formula & space group & case & functional & calculated E$_{g}$ (direct) [eV] & observed \\
\hline
rhombohedral GaAlO$_{3}$ & R$\bar{3}$, #148 & (0001) surface plane, 8.9-Å-thick slab & WC & 3.493 & GaAlO3 (alloy, R-3c): band gap = 6.45 eV (film, XPS energy-loss onset) \\
zabuyelite (Li2CO3) & C2/c & (001) surface, 8.7 Å film & HSE06@PBE & 6.875 & bulk Li2CO3 (C2/c): optical gap = 7.5 eV (roughly, between 7.1 and 7.6 eV by the onset's assumed shape, at 295 K, by reflection electron energy loss spectroscopy) \\